{"formula": "AlLiNBr", "sg": "R3m", "xc": "PBE+D3(BJ)", "average volume per atom [Å^3/atom]": 17.5}
{"formula": "Na2Tl2PBr", "sg": "P4mm", "xc": "PET-MAD-S 1.6 (machine-learned potential)", "E_form [eV per atom]": -0.58}
{"formula": "spinel Al2CdS4", "expt.": "Al2CdS4 (defect chalcopyrite, I-4): bulk modulus = 44.6 GPa (second-order Birch-Murnaghan fit, high-pressure X-ray diffraction)", "xc": "DFT-PBEsol", "bulk modulus [GPa]": 87}
{"formula": "MoCrAlC", "sg": "P63mc", "xc": "DFT-PBE", "computed band-gap energy [eV]": 0.00}
{"formula": "Pt3NiSi4", "sg": "Pm", "xc": "DFT-PBE", "density of states within about 0.2 eV of the Fermi energy [states/eV per atom]": 0.287}
{"formula": "wurtzite InN", "sg": "P63mc", "case": "biaxially strained by +1.5% in the (0001) plane", "expt.": "unstrained InN (P63mc): volume = 15.39 Å³/atom (diffraction)", "xc": "DFT-PBE", "average volume per atom [Å^3/atom]": 16.4}
{"formula": "Cd4SSe2Te", "sg": "Pm", "xc": "DFT-PBEsol", "average volume per atom [Å^3/atom]": 28.6}
{"formula": "WTa", "sg": "Cmmm", "xc": "DFT-PBE", "average volume per atom [Å^3/atom]": 17.0}
{"formula": "Ni3CoTi4Si4", "sg": "Pm", "xc": "DFT-PBEsol", "computed band-gap energy [eV]": 0.00}
{"formula": "AlScN2", "sg": "R3m", "xc": "GW (G₀W₀@PBE)", "computed band-gap energy [eV]": 4.11}
{"formula": "cubic perovskite MgAgF3", "sg": "Pm-3m", "case": "lattice parameters set to NaMgF3 values", "xc": "GW (G₀W₀@PBE)", "computed lowest direct bandgap [eV]": 5.783}
{"formula": "SnGe3", "sg": "P-6m2", "case": "biaxially strained by +1% in the (0001) plane", "xc": "B3PW91", "remark": "doubtful", "computed band-gap energy [eV]": 0.36}
{"formula": "ZrHfSrBaO6", "sg": "P2/m", "case": "P = 2 GPa", "xc": "HSE06@PBE", "computed lowest direct bandgap [eV]": 5.404}
{"formula": "MnCu3", "sg": "Cmmm", "case": "+0.75% uniaxial strain along [010]", "xc": "DFT-PBEsol", "remark": "not the ground state", "density of states within about 0.2 eV of the Fermi energy [states/eV per atom]": 0.469, "mean Fermi velocity ⟨v_F⟩ [10⁵ m/s]": 4.332, "spin polarization near E_F [%]": -29.27, "maximum spin magnetic moment on a single atom [μB]": 3.177, "E_strain [meV atom⁻¹]": 0.150, "uniaxial tensile stress (negative in compression) [GPa]": 0.602}
{"formula": "Ti2LiLaO6", "sg": "P4/mmm", "xc": "MACE-MPA-0 (machine-learned potential)", "average volume per atom [Å^3/atom]": 11.9}
{"formula": "LuGe2", "sg": "Cmmm", "case": "biaxially strained by +1% in the (100) plane", "expt.": "unstrained LuGe2 (ZrSi2 type, Cmcm): band gap = 0 eV (a metal, no gap)", "xc": "rev-vdW-DF2", "computed band-gap energy [eV]": 0.00}
{"formula": "cubic GaLaO3", "xc": "SevenNet-l3i5 (machine-learned potential)", "relative energy vs. the R-3c polymorph [meV atom⁻¹]": 55.34}
{"formula": "Sn6Cu5Au", "sg": "P-3m1", "case": "biaxially strained by -1.5% in the (10-10) plane", "xc": "DFT-PBEsol", "cell parameter along the c axis [Å]": 15.00, "ρ [g/cm^3]": 9.076, "mean nearest-neighbor separation [Å]": 2.576, "d_min(Cu–first shell) [Å]": 2.434, "longest Cu bond length in the first coordination shell [Å]": 2.700, "strain component in the direction normal to (10-10) [%]": 1.558}
{"formula": "Cd2Mg5O7", "sg": "I4/mmm", "case": "biaxially strained by -3% in the (001) plane", "xc": "DFT-PBE", "computed lowest direct bandgap [eV]": 2.552}
{"formula": "Ti3SrBa2O9", "sg": "Amm2", "case": "biaxially strained by -2.4% in the (001) plane", "xc": "DFT-PBEsol", "cell parameter a [Å]": 3.841, "b-axis lattice constant [Å]": 5.484, "cell parameter along the c axis [Å]": 17.15, "ρ [g/cm^3]": 5.976, "mean nearest-neighbor separation [Å]": 2.051, "d_min(Sr–first shell) [Å]": 2.663}
{"formula": "PdNi3Si4", "sg": "Amm2", "xc": "MACE-MPA-0 (machine-learned potential)", "bulk modulus [GPa]": 166}
{"formula": "NbNaN2", "sg": "R-3m", "case": "+3% (0001) biaxial strain, out-of-plane dimension fixed", "xc": "DFT-PBEsol", "E_strain [meV atom⁻¹]": 29.99, "mean in-plane normal stress in the tension-positive convention [GPa]": 13.01}
{"formula": "Al2Ni2Hf", "sg": "Pbcm", "xc": "DFT-PBE", "E_form [eV per atom]": -0.58}
{"formula": "Pb3Eu", "sg": "P4/mmm", "xc": "DFT-r2SCAN", "remark": "doubtful", "density of states within about 0.4 eV of the Fermi energy [states/eV per atom]": 0.713}